Computed values

| Formula | Symmetry | Case | Method | Result | measured |
|---|---|---|---|---|---|
| YCo4Cu | P-6m2 | - | r2SCAN | max. atomic moment 1.78 μB; J_s 0.83 T; spin polarization ratio at the Fermi energy (absolute value) 65 %; E(lowest non-FM order) − E(FM) 59 meV per magnetic atom | - |
| Ti2VMoTe5 | P21/m | - | r²SCAN+rVV10 | net magnetic moment μ 0.00 μB/atom | - |
| Cu2Sc3S3(001) surface | I4/mmm | - | r2SCAN | surface energy 0.41 J/m^2 | - |
| Mn4Al2B4O12Te | I-42m | - | r²SCAN+U | net magnetic moment μ 0.00 μB/atom | - |
| Na2NiH6 | Fm-3m | - | r2SCAN | ΔE for H2 release 0.41 eV per molecule; mass loss as H2 in the first decomposition step 0.91 % | - |
| MoNSeO7 | P21/c | - | r²SCAN+rVV10 | ΔE_f -1.11 eV/atom | - |
| MnPtO4 | I41md | - | BEEF-vdW | density 8.29 g/cc; DOS at E_F 0.23 per eV per atom | - |
| Fe2NbSb | Pmn21 | - | r²SCAN+rVV10 | volume 15.8 Å3/atom | - |
| Nb4V12BeB9 | P4/mcc | (112) surface | r2SCAN | work function φ 4.03 eV | - |
| Co3Si | P63/mmc | - | r2SCAN | ΔE_f -0.14 eV/atom | - |
| AlHf3N5 | Cm | - | r2SCAN | volume 12.1 Å3/atom | - |
| SrV4O9 | P4/n | - | r²SCAN+U | volume 13.3 Å3/atom | volume 13.19 Å³/atom (diffraction) |
| Tm3Os | Pnma | - | r²SCAN+rVV10 | density 11.69 g/cc; DOS at E_F 0.60 per eV per atom | - |
| SrRuO(O2)2 | P4/mcc | - | r2SCAN | volume 12.1 Å3/atom | - |
| Fe2SBr2 | Ibam | - | r²SCAN+rVV10 | ΔE_f -0.61 eV/atom | - |
| Fe2O3 | Cmc21 | (110) surface | r²SCAN+U | ionization energy 7.54 eV | Fe2O3 (hematite (alpha, corundum type), R-3c): ionisation energy 6.6 eV (film, photoelectron spectroscopy) |